Computed values

TASK predicts that cubic dysprosium(III) oxide (at the r²SCAN equilibrium geometry) (remark: 4f levels left out) has a calculated energy gap of 6.12 eV. When it is measured, the band gap is 5.0 eV.
r²SCAN+D3 predicts that zincospiroffite (Zn2Te3O8) has a V/N of 14.4 Å3/atom. Experimentally, it has a volume of 14.82 Å³/atom (diffraction).
RPA predicts that B19 TiPt (Pmma) (on the r2SCAN structure) (remark: from hcp Ti) has an E_form of -0.96 eV per atom.
rev-vdW-DF2 gives Ba2BiInSe5 (Cmc2_1, No. 36) an E_form of -1.26 eV per atom.
r²SCANh gives CaC2-type lutetium dicarbide an E_form of -0.29 eV per atom. In the lab, it shows a formation enthalpy of -117 kJ/mol (298 K).
SCAN predicts that cubic scandium trifluoride has an E_form of -4.28 eV per atom. Experiment gives ScF3 (Pm-3m) a formation enthalpy of -4.2214 eV/atom (298 K).
optB86b-vdW predicts that Ba4B11O20F (Cmc2_1, No. 36) has an E_form of -2.83 eV per atom.
DFT (r2SCAN) gives dinickel boride (I4/mcm, No. 140) a cell parameter a of 4.924 Å and a length of lattice vector c of 4.221 Å. In experiments on Ni2B (I4/mcm), a = 4.99, c = 4.245 Å (CuAl2 type (C16), X-ray diffraction).
OFR2 gives naquite (iron monosilicide) (remark: without LO-TO splitting) a highest optical phonon frequency at Γ of 483 cm⁻¹. Measurements on it find a highest zone-centre phonon of 454 cm⁻¹ (cubic B20, single crystal, 4 K, far-infrared reflectivity).
DFT (r2SCAN) gives Ce3Pd3Bi4 (I-43d) a V/N of 25.8 Å3/atom.
B3LYP predicts that T′-phase neodymium copper oxide has a V/N of 14.1 Å3/atom. Measurements on it find a volume of 13.45 Å³/atom (20 K, diffraction).
AM05 predicts that CaCu5-type lanthanum pentanickel (P6/mmm, No. 191) has a V/N of 13.6 Å3/atom. In the lab, it shows a volume of 14.46 Å³/atom (diffraction).
optB86b-vdW predicts that C15 yttrium dialuminide has an E_form of -0.56 eV per atom. Experiment gives it a formation enthalpy of -160.4 kJ/mol (Calvet calorimetry).
LAK predicts that beta-strontium carbodiimide has a V/N of 17.4 Å3/atom. Measurements on it find a volume of 17.12 Å³/atom (293 K, diffraction).
vdW-DF2 gives defect stannite HgIn2Te4 an E_form of -0.25 eV per atom.
DFT (LDA) predicts that ZrSi2 (Cmcm) has a cell parameter a of 3.649 Å, a b lattice parameter of 14.495 Å and a length of lattice vector c of 3.634 Å. Experiment gives it a = 3.706, b = 14.735, c = 3.672 Å (diffraction, on the paper's own axes).